Compound & Symmetry & System & Functional & Remark & Result & observed \\
\hline
Ge1 O4 Zr1(100) surface & I-4m2, no. 119 & 3.9 Å slab & HSEsol & - & computed band gap Eg 4.8 eV & - \\
Se3 Ta1 Te1 W1 & P3m1, no. 156 & neutral hydrogen at an interstitial site, supercell of 24 atoms & rVV10 & - & DOS within ~0.4 eV of EF 0.321 states/eV per atom & - \\
Cu1 In1 S1 Te1 & I212121, no. 24 & - & PET-OMat-S+D3(BJ) (machine-learned potential) & - & ΔHf -0.3 eV atom⁻¹ & - \\
As2 Bi2 Se3 Te3 & Pm, no. 6 & - & PBE+D3(BJ) & - & volume per atom 28 Å³ per atom & - \\
Au1 Ge1 Lu1(11-20) surface & P63mc, no. 186 & 6.5 Å slab & DFT (PBE) & doubtful: it includes the strain energy of another functional's geometry & surface formation energy 1.3 J/m² & - \\
CsCl-type RuAl & - & silicon dopant on an aluminum site, 1-in-16 replacement & revTPSS & - & DOS within ~0.4 eV of EF 0.692 states/eV per atom & - \\
C3 Nb1 Ta2(10-10) surface & P-3m1, no. 164 & 5.5 Å slab & DFT (PBE) & - & computed band gap Eg 0.0 eV & - \\
O2 Sn1 & P3221, no. 154 & - & DFT (PBEsol) & - & computed band gap Eg 1.5 eV & O2 Sn1 (tetragonal, P42/mnm): band gap = 3.54 eV (300 K) \\
Al2 B1 N3 & - & sheet & DFT (PBE) & - & computed max. energy gap near EF 3.746 eV; computed E_LUMO − E_HOMO 3.746 eV & - \\
N4 Sc1 Ti3 & Pm-3m, no. 221 & - & SevenNet-0 (machine-learned potential) & - & highest zone-center phonon frequency of the computed cell 496.9 cm^-1; mixing energy relative to ScN and TiN in the Fm-3m structure 14.82 meV per atom & - \\
Ga1 In1 Se2 & - & lead dopant on an indium site in a sheet, 1-in-9 replacement & DFT (PBE) & - & lattice parameter a 3.971 Å; thickness t measured between outermost atomic centres 5.261 Å; doped-site bond distance d_avg, averaged over the 4 nearest neighbours 2.820 Å; relative change in area per atom 1.335 % & - \\
TiVGe2Si2 & C2 & - & r2SCAN meta-GGA & doubtful: it includes the strain energy of another functional's geometry & ΔHf -0.3 eV atom⁻¹ & - \\
VO2(R) & - & - & DFT-LDA & - & lattice parameter a 4.534 Å; c 2.723 Å & a = 4.517, c = 2.872 Å (diffraction) \\
Co1 Ni1 Si4 & R-3m, no. 166 & neutral cobalt monovacancy, 24-atom host supercell, chemical potentials taken from the elemental phases & DFT (PBEsol) & - & ΔEf 3.1 eV & - \\
C1 Hf7 N7 Zr1 & P1, no. 1 & neutral nitrogen monovacancy (site 6 of 7), supercell of 32 atoms & DFT (PBEsol) & - & average outward relaxation of the first-neighbor shell around the defect 0.039 Å; maximum host-atom displacement 0.077 Å & - \\
C1 Ge2 Si3 & P3m1, no. 156 & boron dopant on a carbon site, (0001) biaxial strain ε∥ = +2.25% (ordered-cell indexing), 1 of 4 sublattice sites & DFT (PBEsol) & - & DOS within ~0.4 eV of EF 0.127 states/eV per atom & - \\
As4 Br3 P3 & - & neutral phosphorus monovacancy (site 2 of 3) in a sheet, supercell of 30 atoms & HSE06 hybrid DFT & - & computed E_LUMO − E_HOMO 0.778 eV; total magnetic moment per cell 1 Bohr magnetons; largest atomic spin magnetic moment 0.190 Bohr magnetons & - \\
IrPtAu2 & P-6m2 & (11-20) surface, 8.3 Å film & DFT-LDA & - & surface formation energy 1.9 J/m² & - \\
Hf2TiN2 & P2/m & - & LAK & - & DOS within ~0.4 eV of EF 0.332 states/eV per atom & - \\
Al1 Cu1 Ti2 & P4/mmm, no. 123 & neutral copper monovacancy, supercell of 32 atoms & DFT (PBEsol) & - & average outward relaxation of the first-neighbor shell around the defect -0.021 Å; maximum host-atom displacement 0.068 Å & - \\
Nb1 P1 Se1(100) surface & Immm, no. 71 & 3.4 Å slab & DFT (PBEsol) & - & surface formation energy 1.0 J/m² & - \\
β-TaNO(001) surface & - & 7.7 Å slab & DFT (PBEsol) & - & conduction band minimum below the vacuum level 5.1 eV & - \\
Ge1 Si3 Sn2 & Imm2, no. 44 & - & MACE-MPA-0 (machine-learned potential) & - & modulus of rigidity (Hill average) 26.70 GPa; isotropic Young's modulus in the Voigt–Reuss–Hill (VRH) scheme 70.59 GPa; Poisson's ratio (Hill) 0.322; empirically predicted hardness HV 4.032 GPa; longitudinal sound velocity vl (polycrystalline) 4.863 km/s; polycrystalline transverse sound velocity 2.493 km/s & - \\
La3LuO6 & Cm & - & DFT-LDA & - & ΔHf -3.7 eV atom⁻¹ & - \\
In1 N3 Sc1 Y1 & Imm2, no. 44 & - & DFT-LDA & doubtful: it includes the strain energy of another functional's geometry & ΔHf -1.7 eV atom⁻¹ & - \\
Ag1 Al1 Cu1(100) surface & Imm2, no. 44 & 9.1 Å slab & r2SCAN meta-GGA & - & DOS within ~0.2 eV of EF 0.374 states/eV per atom & - \\
As2 In6 P3 Sb1 & P31m, no. 157 & - & HSE06 hybrid DFT & - & computed max. energy gap near EF 0.698 eV; computed E_LUMO − E_HOMO 0.698 eV & - \\
Ta2NbN3 & P-62m & - & DFT (PBE) & - & DOS within ~0.2 eV of EF 0.121 states/eV per atom & - \\
Nb1 Si4 Ti1 & F222, no. 22 & - & DFT (PBEsol) & - & lattice parameter a 4.782 Å; unit-cell edge length b 8.256 Å; c 8.566 Å; mass per unit volume 4.971 g/cm^3; mean NN distance 2.532 Å; minimum interatomic distance 2.516 Å & - \\
alpha-CaF2 & - & neutral calcium interstitial, supercell of 24 atoms, under fluorine-rich conditions & SevenNet-0 (machine-learned potential) & - & ΔEf 16.7 eV & - \\
As3 Ga4 P1 & Amm2, no. 38 & neutral gallium monovacancy (next to 4 As), supercell of 32 atoms & DFT (PBEsol) & - & average outward relaxation of the first-neighbor shell around the defect -0.308 Å; maximum host-atom displacement 0.332 Å & - \\
Cd1 Cl4 Zn1 & C2/m, no. 12 & sheet, 2-layer & DFT-LDA & - & valence band maximum below the vacuum level 8.1 eV & - \\